- Ca2SiTe4 (space group I-42m): HSE06 hybrid DFT theoretical energy band gap 2.18 eV
- In3CoBa (space group Pm-3m), on the lattice of BaRuIn3: PBEsol+DMFT theoretical energy band gap 0.00 eV
- Ga2AuLa (space group R-3m), +3% biaxial strain in the (0001) plane, other dimensions held: HSE06 hybrid DFT theoretical energy band gap 0.00 eV
- AuNi4Lu (space group F-43m): HSE06 hybrid DFT theoretical energy band gap 0.00 eV
- YScB4 (space group Pmma), 2 + 2 superlattice: HSE06 hybrid DFT theoretical energy band gap 0.00 eV
- W5Nb3 (space group Im-3m): r2SCAN meta-GGA theoretical energy band gap 0.00 eV
- OII-HfO2, -1% uniaxial strain along [010]: HSE06 hybrid DFT theoretical energy band gap 4.86 eV [observed: unstrained HfO2 (phase not stated): band gap 5.78 eV]
- PbZr2GeS6Se2 (space group Cm), at 4.5 GPa: vdW-DF2 theoretical energy band gap 0.44 eV
- Zr2HfC3 (space group P3m1), -0.8% biaxial strain in the (0001) plane: RS-DDH theoretical energy band gap 0.72 eV
- CuLaMgP2 (space group P3m1), -1.6% biaxial strain in the (11-20) plane: r2SCANh+SOC theoretical energy band gap 1.18 eV
- BaPtZnGe2 (space group I-4m2): HSE03+SOC theoretical energy band gap 0.00 eV
- Pt2NiGa (space group P4/mmm), +2.25% shear strain between [001] and [100]: HSE12s theoretical energy band gap 0.00 eV
- NiCaGeSi2 (space group I4mm): HSE03 theoretical energy band gap 0.00 eV
- Li6PO5Br (space group F-43m): DFT-LDA theoretical energy band gap 5.26 eV
- ordered In0.5Ga0.5N (space group R3m): r2SCAN0 theoretical energy band gap 2.17 eV [observed: In0.5Ga0.5N (alloy, wurtzite, P63mc): band gap 1.75 eV (film, 295 K, optical absorption)]
- tetragonal scheelite BiVO4 (space group I41/a), +2% biaxial strain in the (001) plane: WC theoretical energy band gap 2.06 eV